HSE predicts that a (101)-oriented B2CoFe2 surface (space group P4/mbm) (3.8 Å film) has a density of states within about 0.2 eV of the Fermi energy of 0.209 states/eV per atom, a spin polarisation of the electronic states near the Fermi level of 28.98 % and a largest atomic spin magnetic moment of 3.010 Bohr magnetons.
r²SCAN gives Ge4K2Rb5SrZn4 (space group P1) (middle pair) a minimum Sr–Sr separation of 4.508 Å.
PET-OMAD-S (machine-learned potential) gives a (110)-oriented AgIn4 surface (space group I4/m) (9.8 Å film) (remark: doubtful: the cells may differ in a second way, such as a distortion that only some of them made, so their differences needn't come from the stated change) an E_surf of 0.45 J/m^2.
GGA-PBEsol predicts that HfO4Sn (space group Pmmm) has an a of 3.204 Å, a cell length b of 6.796 Å and a lattice parameter c of 6.806 Å.
rVV10 gives an Ir-on-Pt substitution in Cr3Si-type PtTi3 (1 in 8) a density of states within about 0.4 eV of the Fermi energy of 1.277 states/eV per atom.
HLE17 gives a sheet of Fe2Ga2S5 (space group P63/mmc) (2 layers) (remark: not the ground state) a total magnetic moment per atom of 0.89 Bohr magnetons per atom.
HSE predicts that O8SnZr3 (space group P-43m) has a volume per atom of 11.1 Å3/atom.
HSE predicts that neutral interstitial H in Ag2Ca3Zn (space group Cmmm) (24-atom cell) has a density of states within about 0.4 eV of the Fermi energy of 0.564 states/eV per atom.
PET-OMat-S (machine-learned potential) predicts that the (010) surface of CeCrS3 (space group Pnma) (3.7 Å film) has an E_surf of 0.38 J/m^2.
HSE predicts that the neutral Sc vacancy (8-fold site) in Cu2IrSc4Zn (space group R-3m) (32-atom cell, from the pure elements) (remark: doubtful: it includes the strain energy of another functional's geometry) has a formation energy of 2.81 eV.
rev-vdW-DF2 gives Ga3Hf3NiRh2 (space group P31m) a density of states within about 0.4 eV of the Fermi energy of 0.493 states/eV per atom.
HISS predicts that a Pt-on-Ta substitution in SiTa2 (space group I4/mcm) (1 in 16) has a density of states within about 0.4 eV of the Fermi energy of 0.383 states/eV per atom.
DFT-LDA predicts that a Sc-on-Zr substitution in Te4TiZr (space group P2/m) (1 in 4) (remark: doubtful: it includes the strain energy of another functional's geometry) has a substitution energy of -0.41 eV.
HSE predicts that a (100)-oriented MgPbS2 surface (space group C2/m) (14.0 Å film) has an E_surf of 0.15 J/m^2.
HSE gives a (11-20)-oriented O6PbRaTe surface (space group P312) (11.0 Å film) a mean distance to the closest neighbouring atom of 2.008 Å, a slab thickness between the outermost nuclei of 10.41 Å and a minimum interatomic distance of 1.795 Å.
GGA-PBEsol gives Ca substituting for Sr in SrIrGe2 (space group C2/c) (1 in 8) a substitution energy of 0.06 eV.
HSE12 predicts that a (11-20)-oriented CdHg2MgTe4 surface (space group R3m) (4.6 Å film) has an ionisation energy of 5.89 eV.
r²SCAN gives a Cu-on-Ru substitution (site 2 of 2) in 6H-BaO3Ru (space group P6_3/mmc) (1 in 6) (remark: doubtful: the cells may be in different spin or electronic states, so their differences needn't come from the stated change) a substitution energy of -0.17 eV.
DFT-LDA gives a Zr-on-Ti substitution (next to 8 Fe) in Fe3NiTi4 (space group Pmmm) (1 in 16) (remark: doubtful: it includes the strain energy of another functional's geometry) a substitution energy of 0.78 eV.
r2SCAN+rVV10 predicts that AlRh3 (space group I4/mmm) has a density of states within about 0.4 eV of the Fermi energy of 0.805 states/eV per atom.
r²SCAN gives a (001)-oriented PdYbZn surface (space group Pnma) (15.6 Å film) an E_surf of 1.24 J/m^2.
DFT-LDA predicts that BaSSr2Te2 (space group C2/c) (remark: doubtful: it includes the strain energy of another functional's geometry) has a formation energy of -1.88 eV/atom.
GGA-PBEsol gives Gd substituting for Ba in CsLi2BaBr5 (space group P4/mmm) (1 in 4) an a of 5.199 Å, a lattice parameter c of 9.945 Å, a ⟨d⟩ from the doped site to its 8 NNs of 3.100 Å and a relative change in mean atomic volume of -2.261 %.
GGA-PBEsol predicts that the neutral Br vacancy in Ba4BrSbSe2 (space group I4/mmm) (32-atom cell, from the pure elements) has a formation energy of 4.18 eV.
GGA-PBEsol gives a (11-20) surface slab of KTe2Zr (about 8 Å thick (on the ordered crystal's own axes), with Na for the outermost K) a work function of 4.01 eV.
r²SCAN gives O2Ru (space group C2/m) a volume per atom of 11.1 Å3/atom. When O2Ru (P42/mnm) is measured, the volume is 10.46 Å³/atom (diffraction).
PET-MAD-S 1.6 (machine-learned potential) gives a K-on-Sr substitution in Ba3In4Sr2 (space group P-3m1) (1 in 8) a substitution energy of 0.80 eV.
r²SCAN gives a neutral Hf-on-Zr antisite in Hf2N2TiZr (space group Amm2) (24-atom cell) a density of states within about 0.4 eV of the Fermi energy of 0.426 states/eV per atom.
r²SCAN predicts that AuIn2Pd2 (space group P4/mbm) has a formation energy of -0.43 eV/atom.
GGA-PBEsol predicts that the neutral O vacancy (next to 2 Ta) in K4NbO12Ta3 (space group Im-3m) (40-atom cell) (remark: doubtful: the moment doesn't fit the electron count, so bands are partly filled on this k-mesh) has a M_tot per cell of 1.078 Bohr magnetons and a largest atomic spin magnetic moment of 0.071 Bohr magnetons.
HSE predicts that Pb substituting for Sn (next to 4 S and 2 Se) in a sheet of HfSn2S3Se3 (25% Pb) has a CBM depth below vacuum of 5.78 eV.
GGA-PBEsol gives Cs4Hg4K3RbTe4 (space group P222) a hole effective mass (harmonic mean over directions) of 0.640 m0 and an enthalpy of mixing ΔH_mix from the P4222 end members CsRbHgTe and CsKHgTe of 4.065 meV atom⁻¹.